Computed values

When silica [C2] is calculated with PBEsol (remark: doubtful), the directionally averaged hole effective mass (harmonic mean) is 4.647 m0. We ran PBE on HfSi4C5 [Cm] and found that its mean Hf-site bond distance (CN = 4) is 2.142 Å. When galena (lead sulfide) (under uniaxial strain of -1.5% in the [001] direction) is calculated with PET-OMat-S (machine-learned potential) (remark: without LO-TO splitting), the highest Γ-point phonon frequency is 74 cm⁻¹. Experimentally, unstrained PbS (Fm-3m) has a highest zone-centre phonon of 65 cm⁻¹ (at 300 K). When Na3LiBr4 [P-43m] is calculated with PBE, the ΔH_f is -1.60 eV per atom. We ran PW91 on ordered Sn0.25Si0.75 [R3m] and found that its calculated energy gap is 0.20 eV. When intermetallic PdNi3 [Cmmm] is calculated with PW91, the ΔH_f is 0.07 eV per atom. When the lanthanum mercury indium carbide La6HgInC2 [P4/mmm] is calculated with SevenNet-0 (machine-learned potential) (remark: without LO-TO splitting), the highest Γ-point phonon frequency is 357 cm⁻¹. When the lead zirconium tin oxide Pb2ZrSnO6 [Pmm2] is calculated with SevenNet-0 (machine-learned potential), the atomic volume is 14.7 Å3/atom. We ran PBE on a nanosheet of tungsten molybdenum sulfide W2MoS6 (biaxial strain ε_∥ = +1%) and found that its m_e* is 0.35 m0. When ZrSiS [P4/nmm] is calculated with PBEsol, the a is 3.523 Å, the length of lattice vector c is 7.999 Å, the density ρ is 5.064 g/cc, the mean NN distance is 2.588 Å, the shortest Si–neighbor distance in the first coordination shell is 2.491 Å and the maximum first-shell bond length around silicon is 2.796 Å. Measurements on ZrSiS (P4/nmm) find a = 3.545, c = 8.058 Å (tetragonal PbFCl type, single crystal, 293 K, single-crystal X-ray diffraction) and a density of 4.96 g/cm³ (tetragonal, calculated from X-ray cell). We ran PBEsol on Bi2PbSi [P3m1] and found that its atomic volume is 33.1 Å3/atom. We ran PET-OMat-S (machine-learned potential) on the hafnium molybdenum nitride HfMoN2 [P-6m2] and found that its K_0 is 286 GPa. When ordered Hf0.5Zr0.5NbO4 [Amm2] (under biaxial strain of +1% in the (001) plane) is calculated with PBEsol, the strain energy is 3.753 meV atom⁻¹ and the mean in-plane stress (negative in compression) is 5.888 GPa. We ran r2SCAN+rVV10 on zirconium tetrachloride [P2/c] (under biaxial strain of -2.4% in the (010) plane) and found that its calculated energy gap is 3.98 eV. We ran PBE on GeSi2O6 [C222] (+3% uniaxial strain along [001], other dimensions held) and found that its calculated direct band gap is 4.635 eV. We ran GFN1-xTB (tight binding) on the molybdenum vanadium sulfide Mo3VS8 [Imm2] (under uniaxial strain of +1% in the [001] direction) (remark: doubtful: it relaxed to a cell whose proportions differ from the given one's by over 8%) and found that its density of states within about 0.4 eV of the Fermi energy is 0.466 states/eV per atom, its strain energy is 0.651 meV atom⁻¹ and its tension-positive uniaxial stress is 1.156 GPa.